Formula; Symmetry; Case; Theory; Remark; Result; lab value
In2Ga5P7; R3m; -; PBEsol; -; lowest zone-centre optic mode frequency (negative when imaginary) 37.56 cm^-1; -
Ti2Co; I4/mcm; on the lattice of Zr2Co; BEEF-vdW; -; density of states within about 0.2 eV of the Fermi energy 1.549 states/eV per atom; -
tetragonal Ag4Ni; I4/m, No. 87; -; PBEsol; -; E_form 0.1 eV atom⁻¹; -
cubic MgO4Zn3; P-43m, No. 215; -4.5% uniaxial deformation along [001]; r2SCAN+D3(BJ); -; calculated band-gap energy 1.7 eV; Mg0.25Zn0.75O (alloy, wurtzite, P63mc): band gap = 3.8 eV (film, 300 K, optical absorption)
orthorhombic Sb2SeTe2; Immm, No. 71; -; HISS; -; atomic volume 31 Å³ per atom; Sb2SeTe2 (R-3m): volume = 30.32 Å³/atom (302 K, diffraction)
cubic AlCdIrTi; F-43m, No. 216; -; LDA; doubtful: the gap is so narrow that the bands may be inverted; directional harmonic mean hole mass ⟨1/m_h*⟩⁻¹ 0.723 m_e; -
Y2BiSbS6; Pm; -; PBEsol; -; atomic volume 23 Å³ per atom; -
hexagonal C5Ta2W3; P-6m2, No. 187; -; r2SCAN; -; calculated band-gap energy 0.0 eV; -